Calculated properties

orthorhombic Al2In2P2AsSb (space group Pmm2) / GGA-PBE / bulk modulus 59 GPa
MgZnRh4O8 (space group F-43m) / GGA-PBE / bulk modulus 172 GPa
tetragonal Pb2TeS (space group P4/mmm) / GGA-PBEsol / bulk modulus 49 GPa
beta-magnesium dichloride (space group P-3m1) / vdW-DF-C09 / bulk modulus 27 GPa
monoclinic Ru2GeSi (space group P2_1) / PET-OMAD-S (machine-learned potential) / bulk modulus 184 GPa
orthorhombic TiMoSi (space group Ima2) / GGA-PBE / bulk modulus 188 GPa
tetragonal CoAgAl2 (space group P4/mmm) / GGA-PBEsol / bulk modulus 137 GPa
orthorhombic ScAlN2 (space group Pmn2_1) / MACE-MPA-0+D3(BJ) (machine-learned potential) / bulk modulus 157 GPa
B1 niobium monocarbide / GGA-PBE / bulk modulus 301 GPa; vs experimental value: bulk modulus = 296 GPa
tetragonal NbCo2Al (space group P4/mmm) / MACE-MPA-0 (machine-learned potential) / bulk modulus 202 GPa
tetragonal Ga5AsSb4 (space group I-4) / GGA-PBEsol / bulk modulus 52 GPa
cubic gold (space group Fm-3m) / PW91 / bulk modulus 133 GPa; vs experimental value: bulk modulus = 173.5 GPa (single crystal, from literature single-crystal elastic constants)
hexagonal CoCu (space group P6_3/mmc) / SevenNet-0 (machine-learned potential) / bulk modulus 147 GPa
orthorhombic SnGeSe2 (space group Pmc2_1) / DFT-LDA / bulk modulus 40 GPa
monoclinic InGa2Al2PAs4 (space group Cm) / GFN1-xTB (tight binding) / bulk modulus 62 GPa
cubic Cd4Se3S (space group P-43m) / GGA-PBE / bulk modulus 47 GPa